First-principles data

| crystal | symmetry | case | functional | remark | result | experiment |
|---|---|---|---|---|---|---|
| GeS$_{6}$Sn$_{2}$ | R$\bar{3}$ | - | HSE06 | - | calculated band-gap energy 2.04 eV | - |
| β-cobalt | - | -2% [001] uniaxial strain | r2SCAN | - | density of states within about 0.2 eV of the Fermi energy 0.697 states/eV per atom; mean Fermi velocity ⟨v$_{F}$⟩ 5.313 10⁵ m/s; spin polarization ratio near the Fermi energy -66.25 %; highest spin magnetic moment among all atomic sites 1.983 μ_B | Co (cubic close-packed (fcc), nanocrystalline, Fm-3m): ordered moment 1.8 μB (film, 21.6 nm, for Co, 300 K, SQUID magnetometry) |
| S$_{6}$Se$_{2}$Sn$_{3}$Ti | R$\bar{3}$m | - | WC | - | calculated lowest direct band-gap energy E$_{dir}$ 0.423 eV | - |
| CsGeSbI6 | P312 | - | TASK | - | calculated lowest direct band-gap energy E$_{dir}$ 3.160 eV | - |
| Cs$_{2}$Rb$_{2}$SeTe | C2/c | Imm2-type ordering | r2SCAN | - | energy per atom referenced to the Imma atomic arrangement 0.000 meV per atom | - |
| CdTlN3O6 | R3 | - | HSE06 | - | calculated band-gap energy 3.93 eV | - |
| CdFeGa$_{5}$ | Ama2 | - | optPBE-vdW | - | cell volume per atom 17.0 Å³/atom | - |
| La$_{4}$O$_{7}$Pd | C2/m | +0.5% [001] uniaxial strain | HSE06 | - | calculated band-gap energy 2.22 eV | - |
| Pb5CdS6 | P-3m1 | at 2 GPa | HSE06 | - | a-axis length 4.116 Å; cell parameter along the c axis 20.16 Å; theoretical density 7.526 g/cc; average nearest-neighbor distance 2.896 Å; average S-site bond length (6 nearest neighbors) 2.912 Å | - |
| GaMnNiRh | Pmmm | - | LDA | without LO-TO splitting | highest Γ-point phonon frequency 276 cm-1 | - |
| α-manganese(II) sulfate | - | under +1.5% shear between [010] and [100] | r2SCAN | - | hole effective mass (harmonic mean over directions) 1.292 m_e; highest spin magnetic moment among all atomic sites 4.599 μ_B; E$_{strain}$ 0.254 meV per atom; shear stress component 0.455 GPa | unstrained MnSO4 (Cmcm): ordered moment 4.8 μB (for Mn, 4.2 K, neutron powder diffraction) |
| HfTaW$_{2}$ | Fm$\bar{3}$m | - | vdW-DF2 | - | density of states within about 0.2 eV of the Fermi energy 1.241 states/eV per atom; mean Fermi velocity ⟨v$_{F}$⟩ 5.284 10⁵ m/s; Voigt–Reuss–Hill shear modulus 59.60 GPa; Young's modulus (Voigt–Reuss–Hill average) 161.9 GPa; single-crystal elastic constant C11 263.2 GPa; single-crystal elastic constant C12 154.6 GPa | - |
| C$_{3}$TiZr$_{3}$ | R3m | - | r2SCAN | - | density of states within about 0.2 eV of the Fermi energy 0.390 states/eV per atom | - |
| C$_{6}$H$_{10}$N$_{22}$O$_{4}$ | P$\bar{1}$ | - | HSE12s | - | calculated lowest direct band-gap energy E$_{dir}$ 4.073 eV | - |
| Al$_{3}$In$_{4}$Sb$_{7}$ | R3m | -1.5% (0001) biaxial strain | MACE-MPA-0 (machine-learned potential) | - | E$_{strain}$ 4.269 meV per atom; mean in-plane stress σ$_{∥}$ (positive = tensile) -1.392 GPa | - |
| Hg$_{2}$STe$_{3}$Zn$_{2}$ | Pmmm | - | GAM | - | cell volume per atom 28.4 Å³/atom | - |
| Mn4CdGaC2 | P-6m2 | - | MACE-MPA-0 (machine-learned potential) | - | formation energy -0.12 eV atom⁻¹ | - |
| Sr2AlNbO6 | Fm-3m | -3% biaxial strain in the (001) plane | PBEsol | - | conduction-band effective mass 0.82 m_e | - |
| germanium tetrabromide | C2/c | at 8 GPa | optB88-vdW | - | calculated lowest direct band-gap energy E$_{dir}$ 2.578 eV | - |
| Al$_{3}$B$_{3}$Ga$_{2}$N$_{8}$ | P$\bar{6}$m2 | - | HSE06+D3(BJ) | - | absorption edge at α = 10 μm⁻¹ 4.362 eV; optical reflectivity at a wavelength of 589 nm 11.39 %; 589 nm refractive index 2.019; Im(ñ) at 589 nm 0.000; 193 nm refractive index 2.438; Im(ñ) at 193 nm 0.659 | - |
| HfPtTe$_{6}$Zr | P3m1 | - | rev-vdW-DF2 | - | formation energy -0.70 eV atom⁻¹ | - |
| β-tin monoselenide | - | -1.5% (001) biaxial strain | AK13 | - | conduction-band effective mass 0.21 m_e | - |
| Mg3BN3 | P4/mmm | -1% biaxial strain in the (001) plane | LDA | - | calculated lowest direct band-gap energy E$_{dir}$ 0.601 eV | - |
| Ba3Mg4La | P4/mmm | - | PBEsol | - | formation energy -0.06 eV atom⁻¹ | - |
| CoCu$_{3}$Ni | Imm2 | - | PET-OMat-S (machine-learned potential) | - | cell volume per atom 11.4 Å³/atom | - |
| potassium hexabromotellurate | I4/m | - | PBEsol | - | formation energy -1.17 eV atom⁻¹ | - |
| MnPt2Ni4 | C2/m | - | PET-OMat-S (machine-learned potential) | - | Voigt–Reuss–Hill shear modulus 87.01 GPa; Young's modulus (Voigt–Reuss–Hill average) 228.2 GPa; VRH Poisson's ratio 0.311; longitudinal sound speed in the polycrystalline material 4.916 km/s; polycrystalline shear wave velocity 2.574 km/s; Θ$_{D}$ (elastic) 371.5 K | - |
| CrF$_{6}$Sr | Fm$\bar{3}$m | - | PBEsol+DMFT | - | calculated band-gap energy 1.19 eV | - |
| AlErO$_{8}$P$_{2}$ | I$\bar{4}$m2 | - | SevenNet-0 (machine-learned potential) | - | cell volume per atom 10.7 Å³/atom | - |
| KLiPb$_{2}$S$_{3}$ | Cm | - | HSE06 | doubtful | hole effective mass (harmonic mean over directions) 2.463 m_e | - |
| CuO$_{8}$S$_{2}$Zn | C2/m | - | HSE06 | - | calculated band-gap energy 3.15 eV | - |
| C14H10N4S4 | C2/m | -3.6% uniaxial strain along [001] | HSE06+D3(BJ) | - | calculated band-gap energy 0.00 eV | - |